Computed values

Q: What does HSE06+D3 give for Rb2GeS3 (C2/m)?
A: The computed minimum vertical gap between the valence and conduction bands is 3.52 eV, the computed Eg (with SOC) is 3.42 eV, the calculated density is 3.24 g cm⁻³ and the energy above the convex hull of competing phases is -29 meV/atom.

Q: What does optB86b-vdW give for BrF2IPb2 (P4mm)?
A: The ΔEf is -1.6 eV atom⁻¹.

Task: estimate the DFT-r2SCAN result for a (010)-oriented surface of Ir3Si5 (P21/c).
Answer: γ_surf 1.9 J/m2

Task: estimate the a hybrid's calculation of manganese's light (HSE06 ΔSCF on r²SCAN+U's structure, scaled to measurement) result for Mg2ZnS3 (Cmc21) (ion: Mn2+, site: Zn).
Answer: Mn²⁺ photoluminescence (PL) energy 2.167 eV

Q: What does DFT-r2SCAN give for Au4Ba3Ga4 (Immm)?
A: The calculated density is 8.64 g cm⁻³, the energy above the convex hull of competing phases is 39 meV/atom, the cohesive energy per atom is 3.49 eV atom⁻¹ and the total DOS at the Fermi energy is 0.62 per eV per atom.

Task: estimate the RPBE result for the (151) surface of Ce3Ni2Sn7 (Cmmm).
Answer: H adsorption energy (RPBE) 0.01 eV, RPBE-calculated adsorption energy E_ads for CO -1.15 eV and difference in adsorption energy (H minus CO) calculated with the RPBE functional 1.16 eV

Task: estimate the r²SCAN+rVV10 result for a (211)-oriented surface of A15 Mo3Os (Pm-3n).
Answer: γ_surf 3.6 J/m2

Task: estimate the DFT-r2SCAN result for the (111) surface of ZnAl3 (Pm-3m).
Answer: work function φ 4.0 eV

Task: estimate the a search for surface states (r²SCAN) result for AlAs8In7 (F-43m).
Answer: computed in-gap extent of unoccupied surface states below the bulk CBM 0.00 eV, computed in-gap extent of occupied surface states above the bulk VBM 0.00 eV and computed total in-gap energy width of surface states 0.00 eV

Task: estimate the r²SCAN+D4 result for HfSe3 (P21/m).
Answer: calculated density 7.21 g cm⁻³ and energy above the convex hull of competing phases -7 meV/atom

Q: What does DFT-r2SCAN give for a (0001)-oriented surface of Li3Ni4Sn2 (P-3m1)?
A: The work function φ is 2.6 eV.

Task: estimate the HSE06+D3 result for Ag2Cs2Te4Zr (C222).
Answer: ΔEf -0.9 eV atom⁻¹

Q: What does DFT-r2SCAN give for LiLa2SbO6 (P21/c)?
A: The ΔEf is -2.9 eV atom⁻¹.

Q: What does the study of a defect (r²SCAN, against HSE06's band edges) give for interstitial Zn in In2SnO5 (Pnma)?
A: The defect formation energy E_f (EF at midgap, most favorable chemical potentials) is -1.28 eV and the midgap interstitial formation energy E_form relative to the elemental phase is -1.75 eV.

Task: estimate the r²SCAN+D4 result for GeSiTe3 (P-1).
Answer: calculated density 4.56 g cm⁻³ and energy above the convex hull of competing phases 57 meV/atom

Q: What does r²SCAN+rVV10 give for BiS2 (C2/m)?
A: The mean atomic volume is 24 A^3/atom.

Q: What does DFT-r2SCAN give for Al4Au3Ho2Si2 (Cmmm)?
A: The shear modulus is 50 GPa and the tensile modulus is 132 GPa.

Task: estimate the derived from HSE06, and from the study of doping limits (r²SCAN, against HSE06's band edges) result for O7P2PdZn (Imma).
Answer: separation of the n-type and p-type Fermi-level pinning energies 2.17 eV

Q: What does DFT-r2SCAN give for Ta4BeGe (P4/mcc)?
A: The minimum anti-site pair energy is -0.19 eV.

Q: What does the study of doping limits (r²SCAN, against HSE06's band edges) give for Na2O11Ta4 (R-3c)?
A: The EF − EV at the p-type doping limit is 1.65 eV and the n-type doping limit below the conduction band minimum is 0.43 eV.

Task: estimate the DFT-HSE06 result for AgCrO8S2 (C2/m).
Answer: computed electronic band gap 4.2 eV

Q: What does DFT-HSE06 give for BiAl(BO3)2 (C2)?
A: The computed minimum vertical gap between the valence and conduction bands is 6.01 eV and the computed Eg (with SOC) is 5.17 eV.

Q: What does an optimally tuned hybrid (PBE-based) give for As3KSn3 (Pnma)?
A: The tuned short-range Fock exchange fraction α is 22.4 % and the spread of the Wannier function used for tuning is 5.91 Å².

Q: What does DD-r²SCANH with spin-orbit coupling give for CuAlTeSe (Cc)?
A: The computed electronic band gap is 2.2 eV.

Q: What does DFT-r2SCAN give for Ti5NbMn4 (P4/mmm) (remark: the magnetic order is undecided)?
A: The magnetization M is 0.0 μB/atom.

Task: estimate the DFT-r2SCAN result for FGaO (P41212).
Answer: r2SCAN electronic dielectric constant 2.87

Task: estimate the r²SCAN+U, scaled to measurement result for scheelite-type CaF4Zn.
Answer: r2SCAN+U-derived photon energy of Mn(II) emission 2.28 eV

Q: What does r²SCAN, against HSE06's band edges give for the hydrogen interstitial in F5OSn2 (C2/m)?
A: The donor level below the CBM is 0.92 eV, the deepest defect energy level (above the VBM or below the CBM, whichever is closer) is 0.92 eV and the E_f(H_i⁺, EF = E_VBM) is -1.13 eV.

Q: What does r²SCAN+rVV10 give for AgCdGaTe3 (Cm)?
A: The ΔEf is -0.4 eV atom⁻¹.

Task: estimate the DFT-HSE06 result for AgAlGeSe4 (I-4).
Answer: computed electronic band gap 2.4 eV
Experiment gives AgAlGeSe4 (phase not stated) a band gap of 2.02 eV.

Task: estimate the r²SCAN+rVV10 result for N3PZn2 (Cmc21).
Answer: magnetization M 0.0 μB/atom

Q: What does DFT-r2SCAN give for Au7Cu5 (C2/m)?
A: The calculated density is 15.52 g cm⁻³, the energy above the convex hull of competing phases is 32 meV/atom, the cohesive energy per atom is 3.64 eV atom⁻¹ and the total DOS at the Fermi energy is 0.27 per eV per atom.